Computed values

Nb<sub>2</sub>WMo<sub>3</sub>S<sub>6</sub>Se<sub>6</sub> in P-62m, no. 189 / rev-vdW-DF2 / calculated E<sub>gap</sub> 0.00 eV
HgZnSeTe in P3m1, no. 156 / r²SCANh / calculated E<sub>gap</sub> 0.57 eV
MgO in P4/mmm, no. 123 / GW (G0W0 from PBE) / calculated E<sub>gap</sub> 3.66 eV [experiment: MgO (Fm-3m): band gap 7.8 eV]
Bi<sub>2</sub>Sb<sub>2</sub>SeTe<sub>5</sub> in Pm, no. 6 / HSE06@PBE / calculated E<sub>gap</sub> 0.45 eV
B2 HfCo (1 1 0) in Pm-3m, no. 221, 6.7 Å thin film / PW91 / calculated E<sub>gap</sub> 0.00 eV
CdBrI in P3m1, no. 156, 2D slab, number of layers: 1 / r²SCAN+rVV10 / calculated E<sub>gap</sub> 3.03 eV
Ge4H, sheet, with Br for the outermost H / HSEsol / calculated E<sub>gap</sub> 0.85 eV
K<sub>4</sub>SnSiO<sub>6</sub> in P2<sub>1</sub>/m, no. 11 / PBEsol / calculated E<sub>gap</sub> 2.75 eV
ordered Sn<sub>0.5</sub>Si<sub>0.5</sub>O<sub>2</sub> (0 1 0) in Cmmm, no. 65, 12.9 Å thin film / PBE / calculated E<sub>gap</sub> 1.56 eV
ordered InTe<sub>0.5</sub>Se<sub>0.5</sub> in R3m, no. 160, 2D slab, 3L / revPBE+D3 / calculated E<sub>gap</sub> 0.59 eV
Al2Ga2SbAs3 in Cmm2 / PBE+D3 / calculated E<sub>gap</sub> 0.36 eV
LiGaS2 in P-3m1, (10-10) surface, 9.2 Å film / HSE06@PBE / calculated E<sub>gap</sub> 2.44 eV [experiment: bulk LiGaS2 (Pna21): band gap 4.15 eV]
ordered CsBr<sub>0.5</sub>Cl<sub>0.5</sub> in Fm-3m, no. 225 / PBE / calculated E<sub>gap</sub> 4.51 eV
ordered In<sub>0.5</sub>Ga<sub>0.5</sub>P in P3m1, no. 156 / HSE06@PBE / calculated E<sub>gap</sub> 1.40 eV [experiment: In0.5Ga0.5P (phase not stated): band gap 1.8 eV]
Cs2TiCl6 in Fm-3m / HSE06 / calculated E<sub>gap</sub> 3.62 eV [experiment: Cs2TiCl6 (Fm-3m): optical gap 2.54 eV (film, optical absorption onset)]
GeHf<sub>3</sub>O<sub>8</sub> in P-4m2, no. 115 / HSE06@PBE / calculated E<sub>gap</sub> 6.13 eV
CaZn<sub>3</sub>Cu<sub>2</sub> in P6/mmm, no. 191 / PBEsol / calculated E<sub>gap</sub> 0.00 eV
TiTa<sub>2</sub>Si<sub>6</sub> (0 0 1) in C222, no. 21, 6.6 Å thin film / WC / calculated E<sub>gap</sub> 0.00 eV
AlBAs<sub>2</sub> in R3m, no. 160 / PBE / calculated E<sub>gap</sub> 0.45 eV
B1 ScN (0 0 1), 15.8 Å thin film / PBEsol / calculated E<sub>gap</sub> 0.00 eV [experiment: bulk ScN (Fm-3m): band gap 0.9 eV]
Mg<sub>5</sub>Zn<sub>2</sub>Se<sub>7</sub> in Immm, no. 71 / r2SCAN / calculated E<sub>gap</sub> 0.62 eV
InS in P6<sub>3</sub>/mmc, no. 194, 2D slab, 2L / HSEsol / calculated E<sub>gap</sub> 2.21 eV [experiment: bulk InS (orthorhombic, Pnnm): band gap 2.11 eV (single crystal, 10 K, optical absorption)]
CoPd (11-20) in R-3m, no. 166, 8.0 Å thin film / PBE / calculated E<sub>gap</sub> 0.00 eV [experiment: bulk Pd0.5Co0.5 (alloy): band gap 0 eV (metallic, no gap)]
GeZrO<sub>4</sub> (0 1 0) in Cmmm, no. 65, 10.0 Å thin film / HSE06@PBE / calculated E<sub>gap</sub> 2.53 eV
SrPbHfTiO<sub>6</sub> in Pmmm, no. 47 / LDA / calculated E<sub>gap</sub> 2.20 eV
As<sub>2</sub>Se<sub>2</sub>S in C2/m, no. 12 / HSE06+D3(BJ) / calculated E<sub>gap</sub> 1.01 eV [experiment: As2Se2S (amorphous): optical gap 1.62 eV (298 K, photon energy where absorption coefficient is about 8 cm-1, optical transmission)]
ZrSiC2 in P63mc, (10-10) surface, 14.2 Å film / PBEsol / calculated E<sub>gap</sub> 0.24 eV
alpha-GeSe / PBE0@PBE / calculated E<sub>gap</sub> 1.84 eV [experiment: band gap 1.1 eV (orthorhombic, indirect)]
SnGe in Pmma, (001) surface, 6.3 Å film, hydrogen-capped / RPBE / calculated E<sub>gap</sub> 0.55 eV
ordered AlP<sub>0.5</sub>Sb<sub>0.5</sub> (11-20) in P3m1, no. 156, 4.1 Å thin film / HSEsol / calculated E<sub>gap</sub> 2.35 eV
cotunnite HfO2 in Pnma / HSE06@PBE / calculated E<sub>gap</sub> 5.18 eV [experiment: HfO2 (phase not stated): band gap 5.8 eV (approximate value)]
lonsdaleite (C) in P63/mmc / HSE06@PBE / calculated E<sub>gap</sub> 4.38 eV [experiment: C (phase not stated): band gap 5.5 eV (293 K, insulating carbon)]